Calculated properties

formula, space group, system, experiment, method, remark, result
Y3InS6, Cmc21, -2.25% uniaxial strain along [100], -, HSE06 hybrid DFT, -, theoretical E_gap 2.89 eV
FePt3, "R-3m, No. 166", -, -, DFT (PBEsol), -, DOS within ~0.2 eV of EF 0.990 states/eV per atom; average band velocity magnitude at EF 4.392 10⁵ m/s; spin polarisation of the electronic states near the Fermi level 2.16 %; Hill shear modulus 89.75 GPa; polycrystalline Young's modulus (Hill) 241.2 GPa; elastic stiffness c11 434.6 GPa
SrO6Br2, "C2/c, No. 15", on the lattice of BaO6Br2, -, HSE06 hybrid DFT, doubtful, effective mass of electrons 1.25 m_e
Ga4Al3InAs6Sb2, "Cm, No. 8", +2.4% uniaxial strain along [100], -, r2SCAN meta-GGA, -, effective mass of electrons 0.07 m_e
MoPt2Co, Cmcm, -, -, DFT (PBEsol), -, 589 nm reflectivity 65.42 %; real refractive index (589 nm) 4.630; extinction coefficient at 589 nm 4.676; real refractive index (193 nm) 1.182; extinction coefficient at 193 nm 2.258
Ag2Sc2Te3Se, "Pc, No. 7", -, -, DFT-LDA, -, effective mass of electrons 1.09 m_e
Ru2Ge3, R-3c, +1% biaxial strain in the (10-10) plane, unstrained Ru2Ge3 (Pbcn): volume = 14.68 Å³/atom (diffraction), MACE-MPA-0 (machine-learned potential), -, atomic volume 17.1 A^3/atom
Pb3SnS4, "C2/c, No. 15", "-1.5% uniaxial strain along [001], other dimensions held", -, N12, -, theoretical lowest direct band-gap energy E_dir 0.146 eV
Y2Ir6Al, "C2/m, No. 12", -, -, MACE-MPA-0 (machine-learned potential), -, lowest optical phonon frequency at Γ (imaginary shown as negative) 71.89 1/cm
Ta2WFe, "P4/mmm, No. 123", spins ferromagnetic, -, DFT (PBEsol), -, total magnetic moment per atom 0.17 μB per atom
Mg3ZnSeTe3, "P3m1, No. 156", -, -, MS2, -, atomic volume 30.3 A^3/atom
FeZn2Al6, "P-62m, No. 189", -1% biaxial strain in the (0001) plane, -, PET-OMat-S (machine-learned potential), -, atomic volume 15.0 A^3/atom
Pb4Sn2S3Se3, "Cm, No. 8", -1.5% biaxial strain in the (100) plane, -, HSE06 hybrid DFT, -, lattice parameter a 22.45 Å; lattice parameter b 4.188 Å; c-axis lattice parameter 7.368 Å; density 7.074 g/cm^3; mean NN distance 2.848 Å; shortest Se nearest-neighbour distance 2.784 Å
Fe3Sn2Ge, "P6/mmm, No. 191", spins 120° order, -, DFT (PBEsol), -, highest spin moment of any atom 1.473 Bohr magnetons; energy difference E − E(ferromagnetic start) 192.7 meV per Fe atom
SrFe2Se4, "I4/m, No. 87", "+2.4% biaxial strain in the (001) plane, other dimensions held", -, r2SCAN meta-GGA, doubtful, E_strain 5.282 meV atom⁻¹; avg. in-plane stress (+ = tension) 1.433 GPa
C24H16N2, "P2_1/c, No. 14", -, -, HSE06+D3(BJ), doubtful: it includes the strain energy of another functional's geometry, E_f 0.01 eV per atom
Lu5BiSe4, "Immm, No. 71", -, -, r²SCAN+SOC, doubtful: it includes the strain energy of another functional's geometry, E_f -1.56 eV per atom
Fe5Pd, P-3m1, -, -, r2SCAN meta-GGA, -, atomic volume 12.7 A^3/atom
Ac2NOCl, "P3m1, No. 156", -, -, DFT (PBEsol), without LO-TO splitting, top zone-centre optical mode 489 1/cm
Mo4Ru6CoNi, "Cm, No. 8", +1.5% uniaxial strain along [001], -, HSE06 hybrid DFT, -, DOS within ~0.4 eV of EF 0.734 states/eV per atom
AgInSe2, "R3m, No. 160", Pm order with 50% unlike pairs, AgInSe2 (I-42d): volume = 27.00 Å³/atom (diffraction), DFT (PBEsol), -, atomic volume 27.5 A^3/atom
CdHgSTe, "P3m1, No. 156", +1.5% biaxial strain in the (11-20) plane, -, Stillinger-Weber (force field), without LO-TO splitting, top zone-centre optical mode 345 1/cm
CsKMoBr6, F-43m, on the lattice of CsKUBr6, -, DFT (PBEsol), -, DOS within ~0.2 eV of EF 0.706 states/eV per atom; spin polarisation of the electronic states near the Fermi level 100 %; highest spin moment of any atom 1.400 Bohr magnetons
HgIn2S4, "I-4, No. 82", -, -, DFT (PBEsol), -, lowest optical phonon frequency at Γ (imaginary shown as negative) 51.63 1/cm